Calculations on the (100) surface plane of θ-Al2O3 (film 17.2 angstroms in thickness) with HSE06@PBE yield a theoretical E_gap of 6.10 eV. When bulk Al2O3 (θ, C2/m) is measured, the band gap is 7.4 eV. Calculations on the (110) surface plane of chalcopyrite MgSiAs2 (film 8.4 angstroms in thickness) with r2SCAN yield a theoretical E_gap of 1.11 eV. In the lab, bulk MgSiAs2 (I-42d) shows an optical gap of 1.83 eV (at an unstated temperature).